Computed values

ScInS3 (Cmc21) / HSE06+D3 / volume: 22.3 A^3/atom
Sr2Sc2O5 (Ima2), temperature: 300, mass of: Sr, mass: 137.3 / Boltzmann equation in r2SCAN, with Sr's mass set to 137.3 / orientation-averaged phonon thermal conductivity at 300 K from the Boltzmann transport equation using r²SCAN and a modified mass for one element: 3.12 W/m-K / largest principal value of the r2SCAN BTE lattice thermal conductivity tensor at 300 K with the mass of one element artificially altered: 3.41 W/m-K / κ_lat along the lowest-conductivity axis (T = 300 K, BTE, r²SCAN, mass of one atomic species changed): 2.85 W/m-K / ratio of maximum to minimum directional lattice thermal conductivity at 300 K from the Boltzmann transport equation with r2SCAN and an altered atomic mass for one element: 1.19 / mean phonon thermal conductivity of the isotopically pure crystal at 300 K from the Boltzmann transport equation in r2SCAN, with the mass of one element altered: 3.12 W/m-K / mean relative phonon linewidth at 300 K (BTE, r2SCAN, one element's mass changed): 3.55 %
scheelite strontium tungsten oxide (I4_1/a, no. 88) / r²SCAN / heat of formation: -2.89 eV atom⁻¹; vs experimental value: formation enthalpy -1639 kJ/mol (298 K, Barin's thermochemical tables)
As3GeSe6 (R3, no. 146), (0001) facet / r2SCAN+rVV10 / E_surf: 0.19 J m-2
cadmium(II) telluride / r2SCAN+rVV10 / heat of formation: -0.52 eV atom⁻¹; vs experimental value: formation enthalpy -92.5 kJ/mol (single crystal, 298 K)
chalcopyrite CdSiAs2 (I-42d), start: r²SCAN / GW (G0W0 from r2SCAN) / theoretical band-gap energy: 1.57 eV; vs experimental value: band gap 1.6 eV
Cu3S4Si (I-42m, no. 121) / anisotropic Eliashberg theory in r2SCAN / anisotropic Eliashberg T_c (r2SCAN, with any spin-orbit correction): 0.3 K
manganese gallium oxide (Fd-3m, no. 227) / harmonic phonons in HSE06 (as a correction to r2SCAN's, with PBEsol+U's Born charges) / average phonon frequency (HSE06): 364 cm^-1 / HSE06 zero-point energy: 67.7 meV/atom / HSE06-calculated lowest vibrational frequency among modes that double the unit cell (negative for an unstable mode): 83 cm^-1 / highest HSE06 phonon frequency: 712 cm^-1 / 1D u_rms (Ga, 0 K, HSE06): 0.0359 Å / HSE06 mean force constant of Ga: 275.3 N/m
CuZnW2O8 (copper zinc tungsten oxide) (P-1, no. 2) / r2SCAN+U with independent particles and r2SCAN+U's gap / difference in optical absorption threshold between polarizations: 0.31 eV / IPA optical dielectric constant: 5.95 / absorption coefficient at 589 nm: 3.29 per μm
Zr4GaC2 (zirconium gallium carbide) (Cmcm, no. 63) / r²SCAN / shear modulus: 103 GPa / E-modulus: 254 GPa
SnV6O12 (tin vanadium oxide) (R-3, no. 148) / Meep, on r2SCAN / wire-grid extinction ratio (ER) at λ = 248 nm: 23.6 dB / transmittance of the wire-grid polariser at a wavelength of 248 nm: 47 %
SbSc5Se5 (C2/m, no. 12) / the Boltzmann equation for a metal (on r2SCAN's electron-phonon coupling, with PBEsol's spin-orbit correction) / electronic mean free path ℓ at T = 300 K from r²SCAN, with any spin–orbit coupling correction included: 6.8 nm / resistivity due to electron-phonon scattering at 300 K: 35.80 micro-ohm cm / electrical resistivity of a square nanowire 8 nm wide at 300 K (r2SCAN, with any SOC correction): 46.7 micro-ohm cm / Drude relaxation time at 300 K (r2SCAN, with any spin-orbit correction): 12.5 fs / r2SCAN electrical resistivity anisotropy ratio (max/min, including any SOC correction): 1.37 / electrical resistivity due to phonon scattering at 300 K in the direction of highest conductivity (r²SCAN plus any spin-orbit coupling correction): 32.00 micro-ohm cm
ordered Hg0.75Cd0.25Te (P-43m, no. 215), temperature: 300 / GGA-PBEsol (remark: without scattering by electrons) / κ_L in the highest-conductivity direction (BTE, PBEsol, 300 K): 1.29 W/m-K / orientation-averaged κ_ph at 300 K with all elements monoisotopic, from PBEsol Boltzmann transport: 1.29 W/m-K / a-axis lattice thermal conductivity at 300 K (BTE, PBEsol): 1.29 W/m-K / BTE-calculated LTC parallel to the b axis at 300 K using the PBEsol functional: 1.29 W/m-K / PBEsol phonon thermal conductivity in the c direction at 300 K from the Boltzmann transport equation: 1.29 W/m-K
PbCu2O2 (lead copper oxide) (C2/c, no. 15) / AMSET without the carriers' screening of phonons (r2SCAN's bands fitted to HSE06's, with spin-orbit coupling) / μ_n at 900 K from AMSET: 11 cm²/Vs / peak n-type thermoelectric power factor S²σ at 900 K from AMSET: 4.6 μW/(cm K²) / thermoelectric power from AMSET for 10¹⁹ electrons/cm³ at 900 K: -346 μV K⁻¹ / peak n-type ZT at 900 K with an assumed lattice thermal conductivity: 0.32 / AMSET-calculated n-type mobility at 900 K along the axis with the second-highest mobility: 11 cm²/Vs / 1/τ_POP (electrons, pure crystal, 900 K): 294.1 per ps
Al2Te5 (aluminum telluride) (C2/m, no. 12) / HSE / theoretical direct band gap: 1.76 eV / theoretical band gap in the presence of spin-orbit coupling: 1.32 eV
SrLaTa2O3N3 (P1), (001) surface / r²SCAN (remark: may be polar) / E_surf: 1.30 J m-2
Na2NiS2 (sodium nickel sulfide) (Cmc2_1, no. 36), (011) facet, spin-restricted / r2SCAN+rVV10 (remark: may be polar) / E_surf: 0.72 J m-2
Hf2ZnN (hafnium zinc nitride) (Cmcm, no. 63), (010) facet / r2SCAN+rVV10 / E_vac − E_F: 4.73 eV
Ti3Si2 (P4/mbm) / r²SCAN / λ⟨ω²⟩ (r2SCAN, with any SOC correction): 316 meV² / r2SCAN logarithmically averaged phonon energy ħω_log, with the spin-orbit coupling correction if any: 27.8 meV
V5C2 (C2/m), (111) surface / r²SCAN / E_vac − E_F: 3.91 eV
Y3AlO6 (yttrium aluminum oxide) (Cmc2_1, no. 36) / MPB, on r2SCAN with the gap of HSE06 / minimum waveguide pitch (two guides, λ = 450 nm): 962 nm
TlDyCl4 (thallium dysprosium chloride) (C2/c, no. 15) / r2SCAN+rVV10 / volume: 32.1 A^3/atom
Y2Ni2Sn (Immm), (001) surface, no spin / r2SCAN+rVV10 / E_vac − E_F: 2.45 eV
La-Ni-Al compound LaNi2Al3 (P6/mmm, no. 191), spin-orbit: if heavy / r2SCAN with the coupling to phonons / linear specific heat coefficient γ_el (r2SCAN, incl. any SOC correction): 13.17 mJ/(mol K²)